With PET-OMat-S (machine-learned potential), we obtain for HfVO4 in I-4m2 (remark: without LO-TO splitting) a maximum zone-center phonon frequency (no LO-TO splitting) of 655 cm^-1.

With GGA-PBE, we obtain for Er2FeGa8 in P4/mmm an E_f of -0.43 eV atom⁻¹.

With PBEsol0, we obtain for InAlP2 in P-4m2 (-0.5% biaxial strain in the (001) plane) a calculated band gap Eg of 2.84 eV. Experimentally, Al0.5In0.5P (alloy, F-43m) has a smallest direct gap of 2.69 eV (film, 5 K).

Calculations on Sc2In3Ga3O12 in R3 with MACE-MPA-0 (machine-learned potential) yield a bulk modulus of 160 GPa.